We ran GFN1-xTB (tight binding) on SnGeC14 (space group P-42m) and found that its volume is 7.3 Å³/atom.
We ran DFT (PBEsol) on trigonal ordered Mg0.5Hg0.5Se (space group P3m1, No. 156) and found that its volume is 27.4 Å³/atom.
We ran PET-OMAD-S (machine-learned potential) on hexagonal ordered K0.5Li0.5Te (space group P6_3/mmc, No. 194) and found that its volume is 33.9 Å³/atom.
Experimentally, ZnS (P63mc) has a volume of 19.81 Å³/atom (diffraction). When trigonal ZnS (space group P3m1, No. 156) is calculated with PET-OMat-S (machine-learned potential), the volume is 20.2 Å³/atom.